First-principles data

Q: What does r2SCAN+U give for the cesium manganese fluoride Cs7Mn2F11 (I4/mmm)?
A: The calculated band gap is 4.40 eV.

Q: What does r²SCAN give for SrSn2P2 (P-3m1)?
A: The calculated band gap is 0.16 eV.

Q: What does r2SCAN+rVV10 give for Ba3Mn2O5Br (P4/mmm)?
A: The calculated band gap is 0.00 eV.

Task: estimate the GGA-PBE result for the Fe-Ni compound FeNi (Pm-3m).
Answer: calculated band gap 0.00 eV

Q: What does HSE give for Be1 Cs2 O4 Si1 (Cmc21)?
A: The calculated band gap is 6.09 eV.

Task: estimate the HSE result for As1 B2 Bi1 O6 (P21).
Answer: calculated band gap 5.52 eV

Task: estimate the r²SCAN result for the Y-Mo-Ga compound YMo2Ga4 (I4/mmm).
Answer: calculated band gap 0.00 eV

Measurements on BaCu2S2 (Pnma) find a band gap of 2.3 eV (α).
Q: What does HSEsol give for BaCu2S2 (Pnma)?
A: The calculated band gap is 1.96 eV.

Q: What does DD-RSH-CAM with spin-orbit coupling give for the mercury sulfide Hg3S2 (P3221)?
A: The calculated band gap is 1.84 eV.

Task: estimate the HSE result for As1 S1 Se1 (P3121).
Answer: calculated band gap 2.42 eV

Task: estimate the optB86b-vdW result for F1 N1 O2 Si2 (P21).
Answer: calculated band gap 5.21 eV

Q: What does HSE give for B1 F1 S1 (Amm2)?
A: The calculated band gap is 3.64 eV.

Task: estimate the G0W0 with spin-orbit coupling result for Zn(OH)2 (P212121).
Answer: calculated band gap 6.16 eV

Q: What does HSE give for Br1 I4 K1 Sr2 (I4/mcm)?
A: The calculated band gap is 4.60 eV.

In the lab, CsPb2Br5 (I4/mcm) shows an optical gap of 3.26 eV (tetragonal, powder, UV-visible absorption spectroscopy).
Q: What does an optimally tuned hybrid with spin-orbit coupling give for tetragonal CsPb2Br5 (I4/mcm)?
A: The calculated band gap is 4.14 eV.

In the lab, ZrSnS3 (Pnma) shows a band gap of 1.16 eV (powder, optical measurement).
Task: estimate the GW (G₀W₀@r2SCAN) result for the zirconium tin sulfide ZrSnS3 (Pnma) (start: r²SCAN).
Answer: calculated band gap 1.81 eV

Q: What does HSE give for the strontium platinum titanium oxide Sr2PtTiO6 (I4/m)?
A: The calculated band gap is 2.64 eV.

Q: What does HSE give for the barium lutetium fluoride BaLuF5 (C2/c)?
A: The calculated band gap is 8.24 eV.

Task: estimate the r2SCAN+rVV10 result for the thallium copper rhodium bromide Tl2CuRhBr6 (Fm-3m).
Answer: calculated band gap 0.31 eV

Q: What does r2SCAN+D4 give for (CO2)(Cl2) (R-3m)?
A: The calculated band gap is 3.06 eV.

Q: What does r²SCAN give for Ti2MnFeCo4 (P4/mmm) (no spin)?
A: The calculated band gap is 0.00 eV.

Task: estimate the G0W0 with spin-orbit coupling result for the rubidium lanthanum selenide RbLaSe2 (R-3m).
Answer: calculated band gap 3.48 eV

Task: estimate the rev-vdW-DF2 result for AuCN (P6mm).
Answer: calculated band gap 1.06 eV

Task: estimate the GGA-PBE result for the yttrium osmium silicide YOsSi (P4/nmm).
Answer: calculated band gap 0.00 eV